Simulation summary

1T-HfSe2 (P-3m1), -0.5% uniaxial strain along [11-20] | rev-vdW-DF2 | volume: 24.8 Å³ per atom
W2Mo2S7Se (No. 6) | GFN1-xTB (tight binding) (remark: doubtful: it relaxed to a cell whose proportions differ from the given one's by over 8%) | calculated band gap: 1.33 eV
Hf2TiN3 (No. 164) | GGA-PBEsol | lattice constant a: 3.129 Å | lattice constant c: 7.587 Å | density: 11.54 g/cm³ | mean distance to the nearest neighbour: 2.192 Å | shortest distance from Hf to its first shell of neighbours: 2.210 Å | longest distance from Hf to its first shell of neighbours: 2.244 Å
anti-CdI2-type Ta2C, (0001) plane strained biaxially by +2% | GGA-PBE | volume: 14.3 Å³ per atom [lab value: unstrained Ta2C (P-3m1): volume = 13.77 Å³/atom (293 K, diffraction)]
InBAsBi (No. 160) | PBE+D3(BJ) | lowest optical phonon at the zone centre (negative if imaginary): 47.22 cm⁻¹
Rb2BiNbO6 (No. 225) | r²SCAN | bulk modulus: 149 GPa
MgZnSSe (P3m1) | GGA-PBE | mean electron mass: 0.18 electron masses
Si4GeSn3 (No. 8) | GGA-PBE | shortest distance from Ge to its first shell of neighbours: 2.484 Å | longest distance from Ge to its first shell of neighbours: 2.641 Å
ZrO2 (Pca21), +0.5% biaxial strain in the (001) plane | PET-OMAD-S (machine-learned potential) | lowest optical phonon at the zone centre (negative if imaginary): 111.8 cm⁻¹
SnSi3C2Ge2 (No. 35), pressure: 5 GPa | GGA-PBEsol | volume: 15.6 Å³ per atom
CuMnO2 (No. 2), (100) plane strained biaxially by +1.2% | GGA-PBEsol | mean electron mass: 0.89 electron masses
Mn2Sb2O5 (No. 164), pressure: 4.5 GPa | PBE+D2 (remark: doubtful: the average over energy may be far from the value at the Fermi level itself, and can even change the other way) | density of states within about 0.2 eV of the Fermi level: 0.122 states/eV per atom | spin polarisation near the Fermi level: 67.85 %
LaNi2P2 (No. 139) | LDA | density of states within about 0.2 eV of the Fermi level: 0.385 states/eV per atom
ScNbO4 (No. 115) | rev-vdW-DF2 | volume: 10.8 Å³ per atom
TiSiO4 (No. 216) | GGA-PBE | energy of formation: -2.85 eV per atom
AuInSn2 (P-6m2) | WC (remark: doubtful) | density of states within about 0.2 eV of the Fermi level: 0.416 states/eV per atom
Cd3ZnSe4 (No. 8), (010) plane strained biaxially by -2% | GLLB-SC | hole mass (harmonic mean over directions): 0.313 m_e
K2Na2OBr2 (No. 139) | r²SCAN+D4 | calculated band gap: 1.62 eV
CdNiCl4 (C2/m) | PBE0 | largest spin moment on one atom: 1.705 μB
Na2Bi2SO3 (No. 44), pressure: 1 GPa | MACE-MPA-0 (machine-learned potential) | volume: 19.7 Å³ per atom
Ga7N2P3As2 (No. 8) | GFN1-xTB (tight binding) | shear modulus (Hill average): 37.31 GPa | Young's modulus (Hill average): 94.83 GPa
Sn2PtS2Se4, free-standing 2D crystal | GLLB-SC | calculated band gap: 1.76 eV
Si2AsP, free-standing 2D crystal, both in-plane lattice constants changed by -2% | AM05 | electron affinity: 3.54 eV
ZrSiS (No. 129) | GGA-PBEsol | lowest optical phonon at the zone centre (negative if imaginary): 133.5 cm⁻¹
Zn2SbBr (No. 156), in the unit cell of Zn2AsBr | rev-vdW-DF2 (remark: doubtful) | mean Fermi velocity: 4.721 10⁵ m/s
r-BN (No. 160) | GFN1-xTB (tight binding) | elastic constant C33: 10.38 GPa | elastic constant C44: 0.44 GPa
cubic perovskite KNiF3 (No. 221) | GGA-PBE (remark: not the ground state) | largest spin moment on one atom: 1.682 μB [lab value: ordered moment = 2.2 μB (cubic, for Ni, 4.2 K)]
rock salt TiC | r²SCAN | energy of formation: -1.05 eV per atom [lab value: formation enthalpy = -186 kJ/mol (298 K, calorimetry)]
NbWS4, free-standing 2D crystal, both in-plane lattice constants changed by +1% | GGA-PBEsol | density of states within about 0.2 eV of the Fermi level: 0.428 states/eV per atom | energy relative to the unstrained cell: 2.810 meV/atom | mean in-plane stress, positive in tension: 1.579 N/m
gamma''-NbNi3 (No. 139) | GGA-PBE | density: 9.011 g/cm³ | mean distance to the nearest neighbour: 2.572 Å | lattice constant a: 3.637 Å | lattice constant c: 7.493 Å | mean distance from the Nb site to its 12 nearest neighbours: 2.598 Å [lab value: a = 3.624, c = 7.406 Å (γ'' (body-centred tetragonal))]
SiGe (P3m1) | GFN1-xTB (tight binding) | volume: 23.1 Å³ per atom
PbZn3Se2Te2 (No. 8), (010) plane strained biaxially by -1.2% | HSE06@PBE | calculated band gap: 1.44 eV